Calculated properties

[PBEsol] IrRh3Al4 (Im-3m, no. 229): volume = 13.2 Å³ per atom
[PET-MAD-S 1.6 (machine-learned potential)] ScAlN2 (P3m1): volume = 12.4 Å³ per atom
[SevenNet-0 (machine-learned potential)] ordered Ga0.5Al0.5P (P-4m2, no. 115): volume = 20.9 Å³ per atom
[PET-MAD-S 1.6 (machine-learned potential)] NaSrAs (P-62m, no. 189): volume = 27.0 Å³ per atom [experiment: volume 27.04 Å³/atom (diffraction)]
[PET-MAD-S 1.6 (machine-learned potential)] ordered Nb0.5Ta0.5Mo (Fm-3m, no. 225): volume = 16.8 Å³ per atom
[PBEsol] Ca4S3O (Pm-3m, no. 221): volume = 20.5 Å³ per atom
[revTPSS] cadmium selenide (P63/mmc, no. 194): volume = 23.2 Å³ per atom [experiment: CdSe (P63mc): volume 28.05 Å³/atom (diffraction)]
[r²SCAN] B2 MgAg, 2.5 GPa: volume = 17.4 Å³ per atom [experiment: MgAg (Pm-3m) at ambient pressure: volume 16.85 Å³/atom (diffraction)]
[PBE+D3] zinc-blende aluminum arsenide (F-43m, no. 216), 6 GPa: volume = 21.5 Å³ per atom [experiment: AlAs (F-43m) at ambient pressure: volume 22.67 Å³/atom (diffraction)]
[r²SCAN] AlB2-type yttrium diboride, under biaxial strain of -1.5% in the (10-10) plane: volume = 11.9 Å³ per atom [experiment: unstrained YB2 (P6/mmm): volume 12.12 Å³/atom (diffraction)]
[PET-OMAD-S (machine-learned potential)] strontium hydride bromide (P4/nmm, no. 129): volume = 20.8 Å³ per atom [experiment: volume 21.99 Å³/atom (diffraction)]
[PBEsol] GaAl2P2Sb (P3m1, no. 156), ε_[0001] = +1%, uniaxial: volume = 23.1 Å³ per atom